## BaHF (space group F-43m)
DFT-LDA results
Poisson's ratio (Hill): 0.292
longitudinal wave speed c<sub>L</sub> in a polycrystal: 4.286 km s⁻¹
v<sub>t</sub> (polycrystal): 2.321 km s⁻¹
Debye temperature (elastic): 289.3 K

## NaCu2 (space group Fd-3m)
AM05 results
Poisson's ratio (Hill): 0.267
longitudinal wave speed c<sub>L</sub> in a polycrystal: 4.598 km s⁻¹
v<sub>t</sub> (polycrystal): 2.591 km s⁻¹
Debye temperature (elastic): 346.6 K

## α-Sn (space group Fd-3m, No. 227)
PBE+D3(BJ) results
Poisson's ratio (Hill): 0.277
empirically predicted hardness H<sub>V</sub>: 3.126 GPa
longitudinal wave speed c<sub>L</sub> in a polycrystal: 3.479 km s⁻¹
v<sub>t</sub> (polycrystal): 1.931 km s⁻¹
Debye temperature (elastic): 194.8 K
measured: Debye temperature = 210 K (gray); Sn (I41/amd): Poisson's ratio = 0.36, Vickers hardness = 7 kgf/mm² (microhardness), longitudinal speed of sound = 3.32 km/s (298 K), transverse speed of sound = 1.67 km/s (293 K, isotropic solid)

## rock-salt CsH (space group Fm-3m)
DFT (PBE) results
Poisson's ratio (Hill): 0.184
longitudinal wave speed c<sub>L</sub> in a polycrystal: 2.401 km s⁻¹
v<sub>t</sub> (polycrystal): 1.495 km s⁻¹
Debye temperature (elastic): 152.4 K

## KAgSnF<sub>6</sub> (space group F-43m, No. 216)
DFT (PBE) results
Poisson's ratio (Hill): 0.394
longitudinal wave speed c<sub>L</sub> in a polycrystal: 3.576 km s⁻¹
v<sub>t</sub> (polycrystal): 1.498 km s⁻¹
Debye temperature (elastic): 187.5 K

## antiperovskite La<sub>3</sub>AlC
DFT (PBEsol) results
Poisson's ratio (Hill): 0.257
longitudinal wave speed c<sub>L</sub> in a polycrystal: 4.351 km s⁻¹
v<sub>t</sub> (polycrystal): 2.489 km s⁻¹
Debye temperature (elastic): 274.4 K

## CaSiO<sub>3</sub> (space group Pm-3m, No. 221), cell parameters taken from PbSiO<sub>3</sub>
DFT (r2SCAN) results
Poisson's ratio (Hill): 0.184
longitudinal wave speed c<sub>L</sub> in a polycrystal: 8.880 km s⁻¹
v<sub>t</sub> (polycrystal): 5.523 km s⁻¹
Debye temperature (elastic): 834.9 K
measured: unstrained CaSiO3 (wollastonite, P-1): longitudinal speed of sound = 7.48 km/s, transverse speed of sound = 4.26 km/s, Debye temperature = 594 K (from elastic constants)

## half-Heusler TiPtGe (space group F-43m)
rSCAN results
Poisson's ratio (Hill): 0.308
longitudinal wave speed c<sub>L</sub> in a polycrystal: 5.220 km s⁻¹
v<sub>t</sub> (polycrystal): 2.748 km s⁻¹
Debye temperature (elastic): 352.1 K